Na2PtO2 (Immm), +1% uniaxial strain along [001]
functional: rev-vdW-DF2
volume: 13.9 Å³/atom
measured: unstrained Na2PtO2 (Immm): volume 13.71 Å³/atom (diffraction)

GeBi3SbTe7 (No. 156), uniaxial strain ∥ [11-20]: -1.2%
functional: rev-vdW-DF2
volume: 32.8 Å³/atom

SnSiO4 (No. 3)
functional: PBE
remark: doubtful: this method may have relaxed the cell to another structure than the given one
volume: 15.1 Å³/atom

cubic double perovskite Ba2CaMoO6
functional: PBE
volume: 15.1 Å³/atom
measured: volume 14.71 Å³/atom (diffraction)

TiSiN2O (No. 9), at 8 gigapascals
functional: MACE-MPA-0 (machine-learned potential)
volume: 12.3 Å³/atom

MgZnO2 (Cm)
functional: SevenNet-l3i5 (machine-learned potential)
volume: 12.3 Å³/atom

Ge2Sb2Se5 (No. 8), +0.8% (010) biaxial strain
functional: PBEsol
volume: 25.5 Å³/atom

beta′-AgZn (Pm-3m)
functional: SevenNet-l3i5 (machine-learned potential)
volume: 16.3 Å³/atom
measured: volume 15.72 Å³/atom (diffraction)

Rh2NiCu2Al5 (No. 12)
functional: SevenNet-0 (machine-learned potential)
volume: 14.1 Å³/atom

CsCl-type ZnLa (No. 221)
functional: PBEsol
volume: 25.1 Å³/atom
measured: volume 26.37 Å³/atom (diffraction)

SnGeSi6 (No. 160)
functional: RPBE
volume: 23.0 Å³/atom

AlN (P63/mmc), started as NiAs type
functional: MEAM (force field)
volume: 9.0 Å³/atom
measured: AlN (P63mc): volume 10.43 Å³/atom (diffraction)

In4TeSeS2 (No. 156)
functional: PBE+D3(BJ)
volume: 29.4 Å³/atom

Ag11CuSn4 (No. 25), -1.2% (001) biaxial strain
functional: PBE
volume: 18.8 Å³/atom

CdZnS2 (No. 160), -2% (0001) biaxial strain
functional: AM05
volume: 21.6 Å³/atom

3R-tungsten disulfide (No. 160), -2% (10-10) biaxial strain
functional: optB88-vdW
volume: 17.7 Å³/atom
measured: unstrained WS2 (R3m): volume 17.74 Å³/atom (diffraction)